Simulation summary

Calculations on the (100) surface of Ru2CoCuAl2 [Cmmm, no. 65] (8.2 Å film) with r2SCAN meta-GGA (remark: doubtful: it includes the strain energy of another functional's geometry) yield a γ_surf of 2.3 J m-2.

With DFT-LDA, we obtain for a nanosheet of PbBi2Te4 [R3m, no. 160] (2 layers) an energy of cleavage of 0.4 J m-2.

Calculations on FeSi-type ZrSb with DFT (PBEsol) yield a lattice parameter a of 5.614 Å, a density ρ of 7.995 g/cm³, a mean nearest-neighbor separation of 2.919 Å and a shortest nearest-neighbor distance of 2.919 Å.

Calculations on the (10-10) surface of K2ClBr [R-3m, no. 166] (3.8 Å film) with DFT-LDA yield a conduction band minimum below the vacuum level of 2.3 eV.

Calculations on the (110) surface of Sc2Ta2GaAs [F222, no. 22] (9.1 Å film) with DFT (PBE) yield an electron work function of 3.7 eV.

With PBE+D3, we obtain for neutral V_Ga in BaLaGaO4 [I4mm, no. 107] (35-atom cell, from the pure elements) (remark: doubtful: it includes the strain energy of another functional's geometry) a defect formation enthalpy ΔHf of 7.5 eV.

With rSCAN, we obtain for a nanosheet of MoSSe [Cm, no. 8] (2 layers) (remark: doubtful) an ionization potential (IP) of 5.2 eV.

Calculations on rutile MgF2 [P42/mnm] with SevenNet-l3i5+D3(BJ) (machine-learned potential) yield a V/N of 11 Å^3/atom. Experimentally, MgF2 (P42/mnm) has a volume of 10.88 Å³/atom (diffraction).

With DFT (PBE), we obtain for GeSn2SiO8 [Imm2, no. 44] a hole effective mass mh* harmonically averaged over directions of 1.448 m_e and a highest zone-center phonon frequency of the computed cell of 796.4 cm⁻¹.

Calculations on the (100) surface of NaFeAs [P4/nmm] (3.9 Å film) with DFT (PBE) yield an electron work function of 3.4 eV. Experiment gives NaFeAs (P4/nmm) a work function of 2.45 eV (on the (001) face, by laser photoemission, on a cleaved crystal).

Calculations on the (11-20) surface of CuInSSe [P3m1, no. 156] (8.0 Å film) with DFT (PBE) yield a conduction band minimum below the vacuum level of 4.5 eV.

With HSE06@PBE, we obtain for the (001) surface of scheelite-type PbWO4 (6.1 Å film) a computed band gap of 4.9 eV. Experimentally, bulk PbWO4 (I41/a) has an optical gap of 4.3 eV (exciton peak from polarized reflectivity).

Calculations on the (010) surface of TaWMo2 [Cmm2] (11.4 Å film) with DFT-LDA (remark: doubtful: it includes the strain energy of another functional's geometry) yield a γ_surf of 3.4 J m-2.

Calculations on the (11-20) surface of Sn2CGe [R3m, no. 160] (5.9 Å film) with revPBE (remark: doubtful: it includes the strain energy of another functional's geometry) yield a γ_surf of 0.2 J m-2.

Calculations on C11b WSi2 with DFT (PBEsol) yield an enthalpy of formation of -0.4 eV/atom. Experimentally, it has a formation enthalpy of -91.8 kJ/mol.

Calculations on neutral S_i in CdZnSSe [P3m1, no. 156] (36-atom cell, from the pure elements) with PBE+D3(BJ) (remark: doubtful: it includes the strain energy of another functional's geometry) yield a defect formation enthalpy ΔHf of 0.6 eV.